First-principles data

r2SCAN+SOC gives MgHg2ZnSe4 [R3m] (+0.8% uniaxial strain along [0001]) an energy relative to the unstrained structure of 0.357 meV/atom and a uniaxial stress (tension positive) of 0.538 GPa.
PBEsol gives cubic Nb3Ni [#223] (keeping the Nb3Pt lattice) a net spin moment of 0.00 μB/atom.
Vashishta (force field) gives WZ indium phosphide a volume per atom of 25.8 Å³ per atom. As measured, InP (F-43m) has a volume of 25.41 Å³/atom (diffraction).
PBEsol predicts that orthorhombic ordered ZnS0.4Se0.6 [#44] (uniaxial [010] strain of -1.2%) has a volume per atom of 20.9 Å³ per atom.
HSE06 gives W2IrRh [P4/mmm] an elastic stiffness constant C13 of 221.6 GPa, an elastic stiffness constant C33 of 615.0 GPa, an elastic stiffness constant C44 of 237.6 GPa, a Poisson's ratio (Voigt–Reuss–Hill average) of 0.259, a polycrystalline longitudinal sound velocity of 5.746 km/s and a transverse acoustic velocity vT in polycrystalline form of 3.276 km/s.
AM05 predicts that W2Se2STe [Cm] (remark: doubtful: it includes the strain energy of another functional's geometry) has a mixing energy relative to W2S3Te and W2Se3Te in the Imm2 structure of 7.870 meV/atom.
LDA gives trigonal Zr2TiS2Se4 [#156] a DOS near EF (about ±0.2 eV) of 0.215 states/eV per atom.
r²SCAN predicts that tetragonal strontium orthogermanate (Sr2GeO4) [#139] (ε_biax = -1% in the (001) plane) has a computed bandgap of 3.63 eV.
r2SCAN+D3(BJ) gives cubic aluminum antimonide (AlSb) [#216] (remark: doubtful: it includes the strain energy of another functional's geometry) an E_f of -0.24 eV/atom. In the lab, AlSb (F-43m) shows a formation enthalpy of -50.2 kJ/mol.
PBEsol gives tetragonal palladium tetrachloride (PdCl4) [#109] a volume per atom of 21.8 Å³ per atom.
r²SCAN gives MoSi2-type AlAu2 [I4/mmm] a DOS near EF (about ±0.2 eV) of 0.222 states/eV per atom and a Fermi velocity averaged over the Fermi surface of 12.31 10⁵ m/s.
r²SCAN gives calcite-type zinc carbonate (ε_biax = -3% in the (11-20) plane) (remark: without LO-TO splitting) a highest-frequency Γ mode without LO–TO splitting of 1441 cm-1. When unstrained ZnCO3 (R-3c) is measured, the highest zone-centre phonon is 1408 cm⁻¹ (powder, Raman).
LDA gives B2 VFe a volume per atom of 11.1 Å³ per atom. As measured, it has a volume of 12.32 Å³/atom (diffraction).
HSEsol+SOC predicts that tetragonal Ta3Mo5 [#99] has a computed bandgap of 0.00 eV.
PBEsol predicts that GaB4As3PSb [P1] (remark: doubtful) has an electron effective mass m* of 0.30 mₑ.
r²SCAN predicts that trigonal Pb3S2Se [#164] has a polycrystalline shear modulus in the Voigt-Reuss-Hill approximation of 31.24 GPa, a Young's modulus (Voigt–Reuss–Hill average) of 79.00 GPa, an elastic stiffness constant C11 of 95.32 GPa, an elastic stiffness constant C12 of 29.79 GPa and an elastic stiffness constant C13 of 42.63 GPa.
SCAN gives tetragonal Ir3Li [#123] (remark: doubtful) a DOS near EF (about ±0.2 eV) of 0.637 states/eV per atom.
MACE-MPA-0 (machine-learned potential) gives In2BiSbS6 [Pmn21] (-0.75% biaxial strain in the (100) plane) a lowest zone-centre optic mode frequency (negative when imaginary) of 13.59 cm-1.
HSE12s gives tetragonal V3S2 [#139] (under an applied pressure of 3 GPa) a DOS near EF (about ±0.2 eV) of 0.553 states/eV per atom.
B1WC predicts that In2GaAlAs4 [I-42m] (on the lattice of In2GaAlSb4) (remark: doubtful: the k-mesh, or the interpolation on it, may be too coarse) has a computed Eg (direct) of 0.293 eV.
DD-RSH-CAM gives PF3 [Ama2] (at 1.5 GPa) a computed bandgap of 10.67 eV.
r2SCAN+D3(BJ) predicts that trigonal Zr2PtS6 [#164] (uniaxial [1-100] strain of +3%) has a lowest zone-centre optic mode frequency (negative when imaginary) of 26.72 cm-1.
r²SCAN predicts that monoclinic Cu4Ni [#12] has a volume per atom of 11.2 Å³ per atom.
r²SCAN gives tetragonal Y2ZnIn [#123] (uniaxial [001] strain of -1.2%) a DOS near EF (about ±0.2 eV) of 0.631 states/eV per atom, a Fermi velocity averaged over the Fermi surface of 3.718 10⁵ m/s, an energy relative to the unstrained structure of 0.470 meV/atom and a uniaxial stress (tension positive) of -0.691 GPa.